Simulation summary

formula  symmetry  system  observed  theory  remark  V/N [A^3/atom]
Sc2AlN3  I4/mmm  at 1.5 GPa  -  DFT-PBEsol  -  10.3
Hf3Mn2In  Cmmm  -  -  MACE-MPA-0 (machine-learned potential)  -  17.9
Ti2NbAu  Fm-3m  -  -  AM05  -  16.2
RbLiGeF6  P312  -  -  r2SCAN+D3(BJ)  -  15.3
Mg2SeTe  P3m1  -  -  DFT (LDA)  -  28.6
TiNbRu3Ga  Amm2  -3% uniaxial strain along [001]  -  PET-OMat-S (machine-learned potential)  -  14.7
CuPtSn8  C222  -  -  DFT-r2SCAN  -  24.0
GaAlB2N4  R3m  at 20 GPa  -  DFT-PBEsol  -  7.8
zirconium ditelluride  R-3m  -0.5% biaxial strain in the (0001) plane  -  DFT (LDA)  -  29.7
LiBaSb  P63/mmc  -  volume = 31.22 Å³/atom (293 K, diffraction)  DFT-r2SCAN  -  32.1
PbN3Cl  P21/m  +1.6% uniaxial strain along [001]  -  SevenNet-l3i5 (machine-learned potential)  doubtful: it relaxed to a cell whose proportions differ from the given one's by over 8%  18.5
Rb2LiYF6  Fm-3m  -  -  DFT-PBEsol  -  15.4
chalcopyrite silver indium selenide  -  +1% biaxial strain in the (110) plane  unstrained AgInSe2 (I-42d): volume = 27.27 Å³/atom (diffraction)  r2SCANh  -  28.2
ScAgSn  P-6m2  -  ScAgSn (P-62m): volume = 20.94 Å³/atom (293 K, diffraction)  MACE-MPA-0 (machine-learned potential)  -  21.4
GeSi5C6  P-4m2  -  -  DFT-PBEsol  -  10.6
Nb3B4  Immm  -1.6% biaxial strain in the (100) plane  unstrained Nb3B4 (Immm): volume = 10.97 Å³/atom (diffraction)  r2SCAN+SOC  -  10.2
Pd5Sn7  I4mm  -4.5% uniaxial strain along [100]  -  PET-OMat-S (machine-learned potential)  -  21.5
SrPtO3  Imma  -  -  DFT-PBEsol  -  12.3
Hf2PtSe6  R-3  -  -  r2SCAN+D3(BJ)  -  24.3
Ba2HgGe  Fm-3m  -  -  DFT-r2SCAN  -  34.3
Sr8RuIr3  Pm-3m  -  -  DFT-PBEsol  -  30.2
yttrium fluoroselenide  P63/mmc  -  YSeF (Pnma): volume = 21.28 Å³/atom (diffraction)  PET-MAD-S 1.6 (machine-learned potential)  -  18.4
AgInZrSe3  P21/m  -  -  DFT-PBEsol  -  24.0
SrCa2Sb2  P-3m1  -  -  DFT-r2SCAN  -  36.7
LaGe2TaO8  I-4m2  -  -  SCAN  -  12.7
HgP2  Pna21  -  -  DFT-r2SCAN  -  23.1
Ca6Ni2PdIn3  Cmmm  -  -  DFT-PBEsol  -  23.4
Cs4AuCuAs2  C2/m  -  -  PET-MAD-S 1.6 (machine-learned potential)  -  36.0
half-Heusler TiIrAs  -  -  -  DFT (LDA)  -  16.5
NbRh2Cu  Fm-3m  -  -  SevenNet-l3i5 (machine-learned potential)  -  14.6
IrRu2  Immm  -  -  DFT-HSE06  -  13.5
InAl2  C2/m  -  -  vdW-DF-cx  -  19.7